Calculated properties

At the PET-OMAD-S (machine-learned potential) level, TeN₂ (space group No. 227) (lattice fixed to that of WN₂) (remark: without LO-TO splitting) shows an ω_max(Γ) of 1250 1/cm.
At the r²SCAN level, CaMg₅As₄ (space group No. 164) ((10-10)-plane biaxial strain: -3%) (remark: without LO-TO splitting) shows an ω_max(Γ) of 304 1/cm.
At the PET-MAD-S 1.6 (machine-learned potential) level, TiRuCu (space group No. 107) (remark: without LO-TO splitting) shows an ω_max(Γ) of 264 1/cm.
According to r²SCAN, Rb2MgC2O6 (space group R-3m) (remark: without LO-TO splitting) has an ω_max(Γ) of 1428 1/cm.
At the HSE level, Ge₂AlTaO₆ (space group No. 166) (remark: without LO-TO splitting) shows an ω_max(Γ) of 862 1/cm.
At the GGA-PBEsol level, Sn₂V₂CGe₃ (space group No. 25) (lattice fixed to that of Sn₂Si₂CGe₃) (remark: without LO-TO splitting) shows an ω_max(Γ) of 529 1/cm.
At the SevenNet-l3i5 (machine-learned potential) level, CaMgHgF6 (space group Imm2) (remark: without LO-TO splitting) shows an ω_max(Γ) of 396 1/cm.
According to r²SCAN+D3(BJ), Sb₄Se₄I₃Cl (space group No. 8) (remark: without LO-TO splitting) has an ω_max(Γ) of 213 1/cm.
At the r²SCAN level, Al₄TiGeO₁₀ (space group No. 38) (remark: without LO-TO splitting) shows an ω_max(Γ) of 903 1/cm.
At the SOGGA11 level, CsRbNa₂S₂ (space group No. 99) (remark: without LO-TO splitting) shows an ω_max(Γ) of 211 1/cm.
At the GGA-PBEsol level, Ba₂MgCdAu₄Zn₄ (space group No. 12) (lattice fixed to that of Ba₂MgInAu₄Zn₄) (remark: without LO-TO splitting) shows an ω_max(Γ) of 222 1/cm.
At the CHGNet 0.3.0 (machine-learned potential) level, PtNi (space group R-3m) (on the lattice of CuNi) (remark: without LO-TO splitting) shows an ω_max(Γ) of 342 1/cm.
At the Tersoff (force field) level, ordered Si₀.₅Ge₀.₅ (space group No. 156) (at 4.5 gigapascals) (remark: without LO-TO splitting) shows an ω_max(Γ) of 474 1/cm. Experimentally, Si0.5Ge0.5 (diamond-type random alloy, Fd-3m) has a highest zone-centre phonon of 490 cm⁻¹ (film, 300 K, Raman scattering).
According to r²SCAN, ordered ZnTe₀.₅Se₀.₅ (space group No. 8) (+2.4% equibiaxial strain in (001), other strain components zero) (remark: without LO-TO splitting) has an ω_max(Γ) of 223 1/cm.
At the PET-MAD-S 1.6 (machine-learned potential) level, TaIrSi (space group No. 216) (under uniaxial strain of -4.5% in the [111] direction) (remark: without LO-TO splitting) shows an ω_max(Γ) of 337 1/cm.
According to r²SCAN+rVV10, Sn3Se4Te2 (space group P-3m1) (remark: without LO-TO splitting) has an ω_max(Γ) of 243 1/cm.
At the r²SCAN level, TiPtSi (space group No. 62) (remark: without LO-TO splitting) shows an ω_max(Γ) of 450 1/cm.
According to BLYP, BaLa₂O₂ (space group No. 139) (remark: doubtful: it relaxed to a cell whose proportions differ from the given one's by over 8%; without LO-TO splitting) has an ω_max(Γ) of 360 1/cm.
At the GGA-PBEsol level, LiAlSiO₄ (space group No. 82) (remark: without LO-TO splitting) shows an ω_max(Γ) of 929 1/cm.
At the r²SCAN level, Ba2N2Cl (space group C2/c) (remark: without LO-TO splitting) shows an ω_max(Γ) of 1294 1/cm.
At the SevenNet-l3i5 (machine-learned potential) level, CuAl2-type Ta₂Ni ((100)-plane biaxial strain: +2%) (remark: without LO-TO splitting) shows an ω_max(Γ) of 282 1/cm.
At the BEEF-vdW level, PbCdSn₂Te₄ (space group No. 10) (under uniaxial strain of -2.4% in the [001] direction) (remark: without LO-TO splitting) shows an ω_max(Γ) of 110 1/cm.
According to r²SCAN, Ag₂CuAsS₄ (space group No. 121) (remark: without LO-TO splitting) has an ω_max(Γ) of 352 1/cm.
According to r²SCAN, BaHfAs2O8 (space group C2/m) (remark: without LO-TO splitting) has an ω_max(Γ) of 960 1/cm.